DFT results

Calculations on CaBi₂TiO₆ [#146] (at 8 GPa) with DFT-PBEsol yield an atomic volume of 13 Å^3/atom.
Calculations on Zr12In2BiAs [Fm-3] with DFT-PBEsol yield an atomic volume of 21 Å^3/atom.
Calculations on W₄Pd₅Pt₃ [#5] with EAM (force field) yield an atomic volume of 16 Å^3/atom.
Calculations on Y₃RuSn₃Ge₂ [#189] with r2SCAN+rVV10 yield an atomic volume of 22 Å^3/atom.
With SevenNet-l3i5 (machine-learned potential), we obtain for CuFeCl3I [P1] (remark: not the ground state) an atomic volume of 32 Å^3/atom.
With DFT-PBEsol, we obtain for Ge3SiC2 [Imm2] (at 5 GPa) an atomic volume of 15 Å^3/atom.
With DFT-r2SCAN, we obtain for Ca₂Ni₂O₅ [#123] (+2.4% biaxial strain in the (110) plane) an atomic volume of 11 Å^3/atom.
Calculations on V2CrRh5 [Cm] with DFT-r2SCAN (remark: doubtful) yield an atomic volume of 13 Å^3/atom.
With DFT-r2SCAN, we obtain for strontium orthosilicate (Sr₂SiO₄) [#139] an atomic volume of 12 Å^3/atom.
With PET-OMat-S (machine-learned potential), we obtain for FeNbO₃ [#167] an atomic volume of 12 Å^3/atom.
Calculations on CuAg₅As₂S₈ [#5] (at 2 GPa) with DFT-r2SCAN yield an atomic volume of 21 Å^3/atom.
Calculations on Hf4N2AsS [P-6m2] with DFT-r2SCAN yield an atomic volume of 15 Å^3/atom.
With r2SCAN+rVV10, we obtain for Sn₃Se₂Te [#36] an atomic volume of 36 Å^3/atom.
With DFT-PBEsol, we obtain for V₂WMo₂ [#166] an atomic volume of 14 Å^3/atom.
Calculations on bismuth (Bi) [#139] with rVV10 (remark: doubtful) yield an atomic volume of 32 Å^3/atom. In the lab, Bi (R-3m) shows a volume of 35.38 Å³/atom (diffraction).
Calculations on ordered Mg₀.₅Zn₀.₅Sc₂Se₄ [#216] with DFT-PBEsol yield an atomic volume of 24 Å^3/atom.
Calculations on Sc₃Sb₂Te [#194] with DFT-PBEsol yield an atomic volume of 25 Å^3/atom.
Calculations on NbW [P4/nmm] with vdW-DF3-opt2 yield an atomic volume of 17 Å^3/atom.
With r2SCAN+D3(BJ), we obtain for Ta₂BSe₂ [#166] an atomic volume of 18 Å^3/atom.
With SevenNet-0 (machine-learned potential), we obtain for CeAgAuGa2 [P4/nmm] an atomic volume of 21 Å^3/atom.
With r2SCAN-L, we obtain for CoPt [#166] (at 9 GPa) an atomic volume of 13 Å^3/atom. When CoPt (P4/mmm) at ambient pressure is measured, the volume is 13.34 Å³/atom (diffraction).
Calculations on Cu₄P₃S₄ [#2] (-0.8% biaxial strain in the (001) plane) with DFT-PBEsol yield an atomic volume of 18 Å^3/atom.
Calculations on NiGe [C2/m] with optB86b-vdW yield an atomic volume of 14 Å^3/atom. As measured, NiGe (Pnma) has a volume of 13.40 Å³/atom (diffraction).
With PET-MAD-S 1.6 (machine-learned potential), we obtain for RuIr₃O₈ [#71] (-3% biaxial strain in the (100) plane) an atomic volume of 10 Å^3/atom.
With DFT-r2SCAN, we obtain for PdCuIn [#187] an atomic volume of 16 Å^3/atom.
Calculations on Zr3Fe2Cu [Cmmm] (+2% biaxial strain in the (001) plane) with PET-OMat-S (machine-learned potential) yield an atomic volume of 17 Å^3/atom.
With SevenNet-0 (machine-learned potential), we obtain for AuCu₂GeTe₄ [#1] an atomic volume of 28 Å^3/atom.
With DFT-HSE06, we obtain for Ga2Al3N5 [I4/mmm] an atomic volume of 9 Å^3/atom.
With SevenNet-l3i5 (machine-learned potential), we obtain for InAl4PSb4 [I-4] an atomic volume of 29 Å^3/atom.
With DFT-HSE06, we obtain for Au₃Te₆BrCl₂ [#1] an atomic volume of 30 Å^3/atom.
Calculations on ordered AlP₀.₃₇₅Sb₀.₆₂₅ [#156] with DFT-PBEsol yield an atomic volume of 26 Å^3/atom.
With r2SCAN+D3(BJ), we obtain for W3MoSe4Te4 [Pm] (-3% biaxial strain in the (001) plane) an atomic volume of 23 Å^3/atom.